GGA-PBEsol gives a (110) film of AlAs (about 14 Å thick, with P for the outermost As) an avg. NN distance rNN of 2.410 Å, a thickness d from the bottommost to the topmost atom of 12.20 Å and a distance from a substituent to the closest unsubstituted atom of the slab of 2.355 Å.
PET-OMAD-S (machine-learned potential) gives β-NaFeO2-type lithium indium diselenide a formation energy from the elements of -0.84 eV per atom.
GGA-PBEsol gives gallium incorporated on the silicon sublattice (next to 1 Mo, 5 Si and 4 W) in MoW₂Si₆ (space group Fmmm) (1 out of 18) (remark: doubtful) a ΔE_sub of 0.69 eV.
GGA-PBEsol predicts that the (11-20) surface of ScGaN2 (space group R-3m) (4.7 Å film) has an avg. NN distance rNN of 2.033 Å, a film thickness t from the outermost nuclear positions of 3.090 Å and a shortest interatomic distance of 1.974 Å.
r²SCAN predicts that a (1 0 0) slab of MnP-type platinum monogermanide (space group Pnma) (11.6-Å-thick slab) has a calculated bandgap energy of 0.00 eV. In the lab, bulk PtGe (Pnma) shows a band gap of 0 eV (a metal, no gap).
r²SCAN gives a (0 1 0) slab of SnGeSi₄ (space group Imm2) (H-terminated 6.0 Å slab) an electron affinity (EA) of 3.09 eV.
r²SCAN predicts that the (11-20) surface of MoRu (space group P-6m2) (6.8 Å film) has a near-Fermi-level density of states (DOS, window half-width ≈ 0.2 eV) of 1.124 states/eV per atom.
r²SCAN predicts that rutile titanium dioxide has a lattice constant a of 4.602 Å, a c-axis lattice parameter of 2.961 Å, a D_calc of 4.230 g/cc, an avg. NN distance rNN of 1.952 Å and an average distance between Ti and its 6 nearest neighbours of 1.962 Å. As measured, it has a = 4.59 Å (tP6) and a density of 4.26 g/cm³ (rutile, specific gravity).